With r2SCAN+SOC, we obtain for the hafnium zirconium carbide HfZrC (Pmn2₁) (using the HfTiC cell parameters) a density of electronic states g(E) within roughly 0.2 eV on either side of the Fermi level of 0.578 states/eV per atom. With r2SCAN+rVV10, we obtain for Zr₄Mo intermetallic (I4/m) (using the Ti₄Mo cell parameters) a density of electronic states g(E) within roughly 0.2 eV on either side of the Fermi level of 1.004 states/eV per atom. With DFT-LDA, we obtain for FePt2Ni (P4/mmm) (-0.75% uniaxial strain along [001]) a density of electronic states g(E) within roughly 0.2 eV on either side of the Fermi level of 1.034 states/eV per atom, a ⟨v_F⟩ of 2.865 10⁵ m/s, an electron spin polarization in an energy window around E_F of -55.40 % and a largest on-site spin moment of 3.059 μ_B. Calculations on BaSrCa₂Li intermetallic (P4/mmm) with PBEsol+D3(BJ) yield a density of electronic states g(E) within roughly 0.2 eV on either side of the Fermi level of 1.379 states/eV per atom. Calculations on RuAu3 (Pm-3m) with BEEF-vdW (remark: doubtful) yield a density of electronic states g(E) within roughly 0.2 eV on either side of the Fermi level of 1.438 states/eV per atom. With optPBE-vdW, we obtain for Al₄AsBi₃ (R3m) a density of electronic states g(E) within roughly 0.2 eV on either side of the Fermi level of 0.041 states/eV per atom. Calculations on the yttrium hafnium nitride YHf₂N₃ (P3̄m1) with AM05+SOC yield a density of electronic states g(E) within roughly 0.2 eV on either side of the Fermi level of 0.246 states/eV per atom. With hybrid DFT (HSE06), we obtain for TaRh₃ intermetallic (P6₃/mmc) (using the WRh₃ cell parameters) a density of electronic states g(E) within roughly 0.2 eV on either side of the Fermi level of 0.474 states/eV per atom. With DFT (r2SCAN), we obtain for ZrSiP₂ (Pm) a density of electronic states g(E) within roughly 0.2 eV on either side of the Fermi level of 0.033 states/eV per atom. Calculations on the thallium gold antimonide TlAu₂Sb (Pm) with r2SCAN+D3(BJ) yield a density of electronic states g(E) within roughly 0.2 eV on either side of the Fermi level of 0.350 states/eV per atom. With HSEsol+SOC, we obtain for Nb2Pd3 (Immm) a density of electronic states g(E) within roughly 0.2 eV on either side of the Fermi level of 0.575 states/eV per atom. With hybrid DFT (HSE06), we obtain for the tin boride SnB (R3m) a density of electronic states g(E) within roughly 0.2 eV on either side of the Fermi level of 0.221 states/eV per atom and a ⟨v_F⟩ of 12.14 10⁵ m/s. Calculations on the strontium rhodium silicide SrRhSi₆ (P4/mmm) (using the SrRhAl₆ cell parameters) with WC (remark: doubtful: a control may not isolate what it is meant to, or may not be quite as described) yield a density of electronic states g(E) within roughly 0.2 eV on either side of the Fermi level of 0.332 states/eV per atom. Calculations on B19 TiAu (Pmma) ((100) plane strained biaxially by -3%, remaining dimensions unchanged) with hybrid DFT (HSE06) yield a density of electronic states g(E) within roughly 0.2 eV on either side of the Fermi level of 0.499 states/eV per atom, an electron spin polarization in an energy window around E_F of -11.09 %, a largest on-site spin moment of 1.076 μ_B, an energy difference ΔE with respect to the unstrained lattice of 36.72 meV/atom and a mean biaxial stress (tension positive) of -12.59 GPa. Experimentally, TiAu (Pmma) has an ordered moment of 0.15 μB (for Ti, at 2 K, by neutron diffraction, on a polycrystal). Calculations on ordered TaGe₀.₇₅Sn₀.₂₅ (Pm) with optB88-vdW yield a density of electronic states g(E) within roughly 0.2 eV on either side of the Fermi level of 0.569 states/eV per atom. With optB86b-vdW, we obtain for TaNiSi (P-62m) a density of electronic states g(E) within roughly 0.2 eV on either side of the Fermi level of 0.759 states/eV per atom. Calculations on Ti₂Co intermetallic (I4/mcm) with TPSS yield a density of electronic states g(E) within roughly 0.2 eV on either side of the Fermi level of 1.260 states/eV per atom. With DFT (r2SCAN), we obtain for TaPt intermetallic (P4/nmm) (under biaxial strain of -1.5% in the (100) plane) a density of electronic states g(E) within roughly 0.2 eV on either side of the Fermi level of 0.439 states/eV per atom, a ⟨v_F⟩ of 5.899 10⁵ m/s, an energy difference ΔE with respect to the unstrained lattice of 6.126 meV/atom and a mean biaxial stress (tension positive) of -3.727 GPa. With OFR2, we obtain for LuAuSi (P63mc) a density of electronic states g(E) within roughly 0.2 eV on either side of the Fermi level of 0.273 states/eV per atom. Calculations on the zirconium tin selenide ZrSnSe₄ (P2/m) with SOGGA yield a density of electronic states g(E) within roughly 0.2 eV on either side of the Fermi level of 0.266 states/eV per atom. With hybrid DFT (HSE06), we obtain for TaAsP (P4/nmm) a density of electronic states g(E) within roughly 0.2 eV on either side of the Fermi level of 0.309 states/eV per atom. With DFT (r2SCAN), we obtain for Na3Au2Br (P4/mmm) a density of electronic states g(E) within roughly 0.2 eV on either side of the Fermi level of 0.091 states/eV per atom. Calculations on GaBAsSb (Pmm2) with DFT (r2SCAN) yield a density of electronic states g(E) within roughly 0.2 eV on either side of the Fermi level of 0.029 states/eV per atom, a polycrystalline shear modulus in the Voigt-Reuss-Hill approximation of 57.88 GPa, a Young's modulus E in the Hill approximation of 140.6 GPa, a Poisson's ratio (Hill) of 0.214, an empirically estimated Vickers hardness of 8.740 GPa and a v_L (polycrystal) of 5.332 km/s. Calculations on Pd5AgTe (P4/mmm) with HISS yield a density of electronic states g(E) within roughly 0.2 eV on either side of the Fermi level of 0.311 states/eV per atom. With DFT (PBEsol), we obtain for Zr3Mo (Cmmm) a density of electronic states g(E) within roughly 0.2 eV on either side of the Fermi level of 1.229 states/eV per atom. With DFT (PBEsol), we obtain for VCu intermetallic (Cmmm) a density of electronic states g(E) within roughly 0.2 eV on either side of the Fermi level of 1.096 states/eV per atom, a ⟨v_F⟩ of 2.723 10⁵ m/s, a direction-averaged Drude plasma frequency of 4.952 eV and a product of resistivity and electron mean free path, averaged over directions of 6.868 10⁻¹⁶ Ω m². With DFT-LDA, we obtain for dimanganese nitride (P6₃/mmc) (under 4 GPa pressure) a density of electronic states g(E) within roughly 0.2 eV on either side of the Fermi level of 0.817 states/eV per atom. Calculations on ScCdNi₄ intermetallic (F4̄3m) with DFT (r2SCAN) yield a density of electronic states g(E) within roughly 0.2 eV on either side of the Fermi level of 0.623 states/eV per atom. With WC, we obtain for MnCo intermetallic (Pmma) (under biaxial strain of +0.5% in the (001) plane) a density of electronic states g(E) within roughly 0.2 eV on either side of the Fermi level of 0.996 states/eV per atom and a ⟨v_F⟩ of 2.772 10⁵ m/s. With DFT (PBEsol), we obtain for Ba₂Au intermetallic (P3̄m1) (shear strain of +3% between the [112̄0] and [0001] directions) a density of electronic states g(E) within roughly 0.2 eV on either side of the Fermi level of 0.777 states/eV per atom, a ⟨v_F⟩ of 4.390 10⁵ m/s, an energy difference ΔE with respect to the unstrained lattice of 0.566 meV/atom and a τ_shear of 0.132 GPa. With hybrid DFT (HSE06), we obtain for Mo3Co (Pm-3n) a density of electronic states g(E) within roughly 0.2 eV on either side of the Fermi level of 0.578 states/eV per atom, an electron spin polarization in an energy window around E_F of -1.23 % and a largest on-site spin moment of 2.248 μ_B. Calculations on TiNbPtAl₃ intermetallic (Amm2) with OFR2 yield a density of electronic states g(E) within roughly 0.2 eV on either side of the Fermi level of 0.554 states/eV per atom.